Simulation summary

1. La₈Co₃Rh₂ in C2/m: r²SCAN 5d-projected electron count per La site in the occupied bands 2.2, band center ε_5d − EF of occupied La states -1.83 eV, 4f-projected electron count per La site in the occupied bands 0.2, band center ε_4f − EF of occupied La states -1.64 eV, 3d-projected electron count per Co site in the occupied bands 8.0, band center ε_3d − EF of occupied Co states -1.53 eV
2. Fr₄USe₅ in I4: r2SCAN+rVV10 ΔHf -1.29 eV/atom
3. NbPd2Au6 in C2/m: r²SCAN Nb 4d partial density of states at the Fermi level per eV per Nb atom 2.20, Pd 4d partial density of states at the Fermi level per eV per Pd atom 0.45, Au 5d partial density of states at the Fermi level per eV per Au atom 0.15
4. Ni₅Zn₄Al in P4/mmm: r²SCAN ΔHf -0.34 eV/atom
5. SrCaCuS3 in Cmcm: r²SCAN average partial charge on strontium by Bader partitioning 1.56 e, average partial charge on calcium by Bader partitioning 1.50 e, average partial charge on copper by Bader partitioning 0.55 e, average partial charge on sulfur by Bader partitioning -1.20 e
6. CsPTeO₅ in P-1: HSE calculated direct band gap 5.48 eV, calculated Eg^SOC 5.30 eV, calculated minimum vertical band gap in the presence of SOC 5.43 eV
7. VOF3 in Pc: r2SCAN+rVV10 shifted to the HSE06 gap long-wavelength refractive index 1.89, high-frequency dielectric constant ε∞ 3.57, refractive index n (λ = 589 nm) 1.94, long-wavelength birefringence 0.090, birefringence at a wavelength of 589 nm 0.103, Abbe value 23
8. CoFeAlO₄ in P4₁22: r2SCAN+U principal EFG component Vzz at the Co site 0.89 ×10²¹ V/m², Co-site field-gradient asymmetry parameter 0.85, size of the Co NMR quadrupolar coupling CQ 9.05 MHz, frequency of the uppermost Co NQR line 1.79 MHz, principal EFG component Vzz at the Fe site -3.52 ×10²¹ V/m², Fe-site field-gradient asymmetry parameter 0.21
9. Rb3Th2NpN6 in C2/m: r²SCAN conduction-band effective mass at 6° from [101] 31 m_0
10. Pd₉PtBi₂ in P4/mmm: r²SCAN absorptive part ε2 of the interband dielectric function averaged from 800 to 2500 nm 64
11. Tc₃Te₄Cl in P-1: r2SCAN+rVV10 average volume per atom 25.0 Å³/atom
12. C₁₂H₉NO₃S₂ in P-1: r2SCAN+rVV10 principal EFG component Vzz at the N site -7.57 ×10²¹ V/m², N-site field-gradient asymmetry parameter 0.36, size of the N NMR quadrupolar coupling CQ 3.74 MHz, frequency of the uppermost N NQR line 3.14 MHz
13. K₂RuONCl₅ in Pnma: r²SCAN average volume per atom 24.0 Å³/atom [measured: volume = 23.17 Å³/atom (100 K, diffraction)]
14. Pd₂Se₃ in R-3c: r²SCAN ρλ product along the least favorable axis 20.3 ×10⁻¹⁶ Ω m²
15. K₂Co(SeO₃)₂ in C2/m: r2SCAN+U ΔHf -1.46 eV/atom
16. Ti₃Ir₅ in Cmmm: r²SCAN average volume per atom 14.6 Å³/atom
17. EuCu3Mn4O12 in Im-3: r2SCAN+U (remark: metallic, and in good metals electrons carry most of the heat) K/μ 2.09, longitudinal speed of sound 7.33 km/s, transverse sound velocity 3.96 km/s, Debye sound velocity vD 4.42 km/s, Debye temp. 619 K, minimum lattice thermal conductivity 1.9 W/m-K
18. Pd2PtGe in Fmmm: r²SCAN principal EFG component Vzz at the Ge site -6.42 ×10²¹ V/m², Ge-site field-gradient asymmetry parameter 0.21, size of the Ge NMR quadrupolar coupling CQ 30.4 MHz, frequency of the uppermost Ge NQR line 5.06 MHz
19. MgNi2Sn in Fm-3m: r²SCAN interband contribution to ε2 at 3 eV 11, interband contribution to ε2 at 5 eV 8.6
20. Na₂CaI₂Br₂ in C2/m: r2SCAN+rVV10 electron effective mass along b 0.38 m_0, conduction-band effective mass at 16° from [10−1] 0.96 m_0, conduction-band effective mass at 23° from [101] 1.4 m_0
21. Sr₃W₂O₉ in C2/c: r²SCAN principal EFG component Vzz at the W site 25.3 ×10²¹ V/m², W-site field-gradient asymmetry parameter 0.87
22. Dy₄FeGa₁₂ in Im-3m: r²SCAN single-crystal elastic constant C11 161 GPa, single-crystal elastic constant C12 46.4 GPa, single-crystal elastic constant C44 55.2 GPa
23. Lu3TaO7 in P-1: r²SCAN single-crystal elastic constant C44 84.2 GPa, single-crystal elastic constant C55 93.9 GPa, single-crystal elastic constant C66 97.6 GPa, single-crystal elastic constant C14 5.8 GPa, single-crystal elastic constant C15 -4.2 GPa, single-crystal elastic constant C16 1.7 GPa
24. Sc₅Mg₄Au in P4/mmm: r²SCAN unscreened free-carrier plasma energy ħω_p 3.54 eV, minimum Drude plasma frequency over polarization directions 3.12 eV, lowest plasmon excitation energy 11.99 eV, −Re(ε)/Im(ε) at a wavelength of 633 nm 0.20, αs (opaque sample) 43 %, visible transmittance T_vis at a film thickness of 10 nm 31 %